First-principles data

Pb<sub>3</sub>Ga<sub>2</sub>La<sub>4</sub>Ge<sub>3</sub> (C2)
functional: r²SCAN+SOC
remark: doubtful: it includes the strain energy of another functional's geometry
ΔH<sub>f</sub>: -0.64 eV per atom

HgZn<sub>3</sub>La<sub>2</sub>Mg<sub>4</sub> (Amm2)
functional: PBEsol
ΔH<sub>f</sub>: -0.26 eV per atom

Sn<sub>2</sub>NiLaGe (I4mm)
functional: HSE06
ΔH<sub>f</sub>: -0.59 eV per atom

Rh<sub>3</sub>W (P6<sub>3</sub>/mmc)
functional: rev-vdW-DF2
remark: doubtful: it includes the strain energy of another functional's geometry
ΔH<sub>f</sub>: -0.28 eV per atom

ScNi (Cmcm)
functional: AM05
ΔH<sub>f</sub>: -0.45 eV per atom
lab value: ScNi (Pm-3m): formation enthalpy = -89.3 kJ/mol (give or take 0.024, by direct synthesis calorimetry)

ZnAu<sub>2</sub>SiTe<sub>4</sub> (I-4)
functional: PBEsol
ΔH<sub>f</sub>: -0.08 eV per atom

Cu<sub>5</sub>Ir (R32)
functional: PET-OMAD-S (machine-learned potential)
ΔH<sub>f</sub>: 0.07 eV per atom

ZnCdBe<sub>2</sub>Se<sub>2</sub>S<sub>2</sub> (C2)
functional: PBEsol
ΔH<sub>f</sub>: -0.76 eV per atom

MoTiZrN<sub>3</sub> (P312)
functional: SCAN
ΔH<sub>f</sub>: -1.28 eV per atom

CuNb (P2/m)
functional: HSE06
ΔH<sub>f</sub>: 0.15 eV per atom

Rh<sub>2</sub>MoW (I4/mmm)
functional: HSE06
remark: doubtful: it includes the strain energy of another functional's geometry
ΔH<sub>f</sub>: -0.23 eV per atom

Ca<sub>2</sub>Ba<sub>2</sub>As<sub>2</sub>O (I4/mmm)
functional: SevenNet-0 (machine-learned potential)
ΔH<sub>f</sub>: -1.75 eV per atom